{"formula": "Na3LaCl6", "sg": "R3", "xc": "PET-OMat-S (machine-learned potential)", "c44 [GPa]": 8.16, "Poisson's ratio (Hill)": 0.326, "polycrystalline longitudinal sound velocity [km s⁻¹]": 3.446, "transverse acoustic velocity vT in polycrystalline form [km s⁻¹]": 1.752, "Debye characteristic temperature from elastic data [K]": 191.3}
{"formula": "RhNiAgAl3", "sg": "Amm2", "xc": "MACE-MPA-0 (machine-learned potential)", "atomic volume [Å3/atom]": 13.9}
{"formula": "NaLaSn2O6", "sg": "P4/mmm", "xc": "r²SCAN+rVV10", "conduction-band effective mass [m_e]": 0.25}
{"formula": "TlGaF6", "sg": "R-3", "xc": "TASK", "conduction-band effective mass [m_e]": 0.69}
{"formula": "Mn2Ru3Zn", "sg": "P-3m1", "xc": "PET-OMat-S (machine-learned potential)", "formation energy [eV per atom]": 0.00}
{"formula": "HfPdAu6", "sg": "C2/m", "case": "C2/m chemical order, 83% hetero-pairs", "xc": "hybrid DFT (HSE06)", "remark": "doubtful: it includes the strain energy of another functional's geometry", "energy relative to the C2/m ordering with 50% unlike pairs [meV per atom]": 27.08}
{"formula": "TiRuAl3", "sg": "P3m1", "xc": "DFT (LDA)", "near-Fermi-level density of states (DOS, window half-width ≈ 0.2 eV) [states/eV per atom]": 0.447}
{"formula": "KGaSiS4", "sg": "I-4", "xc": "hybrid DFT (HSE06)", "calculated direct band gap [eV]": 4.486, "directionally averaged hole effective mass (harmonic mean) [m_e]": 1.780}
{"formula": "Li5PS", "sg": "P4/mmm", "xc": "hybrid DFT (HSE06)", "calculated bandgap energy [eV]": 2.13}
{"formula": "Ti4Co3", "sg": "R-3", "xc": "DFT-PBEsol", "near-Fermi-level density of states (DOS, window half-width ≈ 0.4 eV) [states/eV per atom]": 1.168, "degree of spin polarisation around EF [%]": 7.22, "maximum local spin moment [μB]": 0.484}
{"formula": "Hg3S2Se", "sg": "P63mc", "case": "(0001) in-plane biaxial strain of +3%, no out-of-plane cell relaxation", "xc": "DFT (r2SCAN)", "strain energy [meV per atom]": 17.38, "average in-plane stress (tensile positive) [GPa]": 3.236}
{"formula": "Ba2SrIn3Si3H3", "sg": "R3", "xc": "DFT (r2SCAN)", "calculated bandgap energy [eV]": 0.77}
{"formula": "Ba2LaTaO6", "sg": "P21/c", "xc": "DFT (r2SCAN)", "conduction-band effective mass [m_e]": 0.76}
{"formula": "Ti4NbCo5", "sg": "P4/mmm", "case": "under 8 GPa pressure", "xc": "PBEsol+DMFT", "long-time d-shell moment in the paramagnet (maximum over sites) [μB]": 0.394, "largest instantaneous d-shell moment m_inst [μB]": 1.746, "quasiparticle mass renormalization": 1.453}
{"formula": "low-temperature orthorhombic La2NiO4", "case": "under 2.5 GPa pressure", "xc": "MACE-MPA-0 (machine-learned potential)", "remark": "doubtful: it relaxed to a cell whose proportions differ from the given one's by over 8%", "atomic volume [Å3/atom]": 13.5, "experiment": "La2NiO4 (Cmce) at ambient pressure: volume = 13.47 Å³/atom (diffraction)"}
{"formula": "Al2Cu", "sg": "I41/amd", "xc": "SG4", "near-Fermi-level density of states (DOS, window half-width ≈ 0.2 eV) [states/eV per atom]": 0.331}